First-principles data

monoclinic Sr2Y3Te6 in #12 by r²SCAN+rVV10, for the best-conducting or the mean polarisation -> lowest plasmon resonance energy (max-conductivity or avg. polarization) 1.00 eV
KBO2 in R-3c by r2SCAN -> crystal density 2.40 g/cm3, energy relative to competing phases -49 meV/atom, cohesive energy 5.65 eV per atom [measured: density 2.3 g/cm³ (298 K)]
tetragonal BaSe3 in #113 by r2SCAN -> volume 29.0 Å^3/atom [measured: volume 28.15 Å³/atom (diffraction)]
rhombohedral Mo2O3 in #167 by Boltzmann equation in r²SCAN (remark: without scattering by electrons) -> lattice thermal conductivity anisotropy ratio κ_max/κ_min at room temperature (BTE, r2SCAN) 1.41, r2SCAN BTE phonon thermal conductivity κph in the direction of poorest heat conduction at room temperature 34.45 W/m-K, average lattice thermal conductivity at room temperature from the Boltzmann transport equation with r2SCAN 39.11 W/m-K, direction-averaged κL (r2SCAN, 300 K, 20 nm grains) 10.28 W/m-K
CsGdS4 in P4/nbm by r2SCAN -> Λ at κ_cum/κL = 0.5 (r2SCAN phonon BTE, 300 K) 16.0 nm, four-phonon contribution to the total scattering rate of heat-carrying phonons at room temperature (BTE, r2SCAN) 12.0 %
rhombohedral La3BiS6 in #148 by r²SCAN's bands fitted to HSE06's (with spin-orbit coupling) -> band gap used in the calculation (HSE06 with spin-orbit coupling) 2.33 eV
(130)-oriented orthorhombic ThSc4 surface in #65 by r2SCAN -> surface energy 1.31 J/m^2
trigonal Rb3NaCr2O8 in #164 by r2SCAN -> crystal density 3.57 g/cm3, energy relative to competing phases -9 meV/atom, cohesive energy 4.50 eV per atom
LuSc(BO3)2 in R-3 by DD-r²SCANH with spin-orbit coupling -> calculated electronic band gap 8.22 eV
tetragonal SmRu2Si2 in #139 by r²SCAN, with independent particles -> film extinction coefficient at 365 nm 1.78, 365 nm refractive index (RI) of the film 2.43
hexagonal antiperovskite Ba3BiN by r²SCAN+rVV10 with the gap of HSE06, with independent particles -> largest principal refractive index in the long-wavelength limit 3.07, effective single-oscillator energy 3.2 eV
orthorhombic Sr2In3 in #43 by r2SCAN -> total magnetic moment per atom 0.00 μB/atom